Simulation summary

| compound | symmetry | case | theory | remark | result | measured |
|---|---|---|---|---|---|---|
| WSSe | Pm | sheet, 1 layer | HISS | - | calculated smallest direct gap 2.213 eV; directionally averaged hole effective mass (harmonic mean) 0.354 mₑ | WSSe (alloy, P63/mmc): optical gap = 1.77 eV (1 layer, micro-photoluminescence peak) |
| BaCa4Mg | P4/mmm | tin substituting for magnesium, site fraction 1/4 | r²SCAN-L | doubtful: it includes the strain energy of another functional's geometry | substitution energy -1.5 eV | - |